At the PET-OMat-S (machine-learned potential) level, chalcostibite CuSbS₂ shows an enthalpy of formation of -0.25 eV/atom. In experiments on it, the formation enthalpy is -126.9 kJ/mol (powder, 298 K, EMF with a Cu+ solid electrolyte).
At the PBEsol level, Li3 Na1 S6 [Cm] shows an enthalpy of formation of -0.73 eV/atom.
At the r²SCAN+D3(BJ) level, Al3 As1 Bi2 Ga3 Sb3 [Cm] (remark: doubtful: it includes the strain energy of another functional's geometry) shows an enthalpy of formation of -0.15 eV/atom.
At the LDA level, Cd4Zn2Te5S [P1] shows an enthalpy of formation of -0.33 eV/atom.
According to r²SCAN+D3(BJ), In4Ga2TeSe5 [Cm] has an enthalpy of formation of -0.60 eV/atom.
At the r2SCAN level, rutile WO₂ [P4₂/mnm] shows an enthalpy of formation of -2.01 eV/atom. Experiment gives WO2 (P21/c) a formation enthalpy of -589.9 kJ/mol.
According to PBE, Cu1 Hf2 Li1 Se5 [Cmcm] has an enthalpy of formation of -1.15 eV/atom.
According to PBEsol, Hg2 Mg1 [I4/mmm] (remark: doubtful: it includes the strain energy of another functional's geometry) has an enthalpy of formation of -0.21 eV/atom. As measured, it has a formation enthalpy of -60.5 kJ/mol (298 K, Knudsen effusion mass spectrometry).
According to SevenNet-l3i5 (machine-learned potential), C3 Hf2 Ta1 [P3̄m1] has an enthalpy of formation of -0.92 eV/atom.
At the SevenNet-0 (machine-learned potential) level, Co1 Cu5 S8 [R3̄m] shows an enthalpy of formation of -0.12 eV/atom.
At the PBEsol level, B1 Ni6 Si2 [P6̄2m] shows an enthalpy of formation of -0.55 eV/atom.
According to r2SCAN, NaAgCl2 [P4/mmm] (remark: doubtful: it includes the strain energy of another functional's geometry) has an enthalpy of formation of -1.36 eV/atom.
According to PBE, Bi1 O4 Ta1 [I4₁/amd] (remark: doubtful: it includes the strain energy of another functional's geometry) has an enthalpy of formation of -2.11 eV/atom.
At the PBE level, Nb1 Si4 W1 [Cmmm] shows an enthalpy of formation of -0.41 eV/atom.
According to r2SCAN, Mo2 Si8 Ta1 Zr1 [C222] has an enthalpy of formation of -0.39 eV/atom.
According to PBE, B8 Cr1 Fe1 [P2/m] has an enthalpy of formation of -0.25 eV/atom.
At the PET-OMat-S (machine-learned potential) level, C3 N3 Nb5 Ti1 [Cm] shows an enthalpy of formation of -0.87 eV/atom.
According to PBEsol, Al1 In2 N6 Sc3 [C2/m] (remark: doubtful: it includes the strain energy of another functional's geometry) has an enthalpy of formation of -1.14 eV/atom.
According to PBE, Hf3 N8 Si3 [R3] (remark: doubtful: it includes the strain energy of another functional's geometry) has an enthalpy of formation of -1.14 eV/atom.
According to LDA, AlIn2GaN4 [Cm] (remark: doubtful: it includes the strain energy of another functional's geometry) has an enthalpy of formation of -0.81 eV/atom.
According to PBE, Ba1 I2 [Pnma] (remark: doubtful: it includes the strain energy of another functional's geometry) has an enthalpy of formation of -1.90 eV/atom. When it is measured, the formation enthalpy is -140 kcal/mol.
At the PBEsol+D3 level, In2Ga2SSe3 [P3m1] (remark: doubtful: it includes the strain energy of another functional's geometry) shows an enthalpy of formation of -0.56 eV/atom.
At the r²SCAN+D3(BJ) level, S5 Se1 Te2 W4 [Cm] shows an enthalpy of formation of -0.66 eV/atom.
According to rVV10, C1 Pb1 Si1 Te1 [R3m] has an enthalpy of formation of 0.61 eV/atom.